Formula  Space group  expt.  Functional  Result
layered double perovskite BaLaCo₂O₆  -  a = 3.9, c = 7.716 Å (X-ray powder diffraction)  PBE  cell length a 3.917 Å; length of lattice vector c 7.655 Å; ρ_calc 6.928 g/cm³; ⟨dNN⟩ 2.091 Å
lanthanum lutetium oxide LaLuO₃  P3m1, No. 156  -  PBEsol  cell length a 3.748 Å; length of lattice vector c 5.873 Å; ρ_calc 8.412 g/cm³; ⟨dNN⟩ 2.270 Å; shortest bond length from Lu to its first coordination sphere 2.143 Å; longest Lu bond length in the first coordination shell 2.196 Å